corundum (Al2O3) / LDA / volume: 8.3 Å³ per atom [experiment: volume 8.53 Å³/atom (diffraction)]
antiperovskite Rb3AuO (Pm-3m) / PW91 / volume: 35.2 Å³ per atom [experiment: volume 33.29 Å³/atom (diffraction)]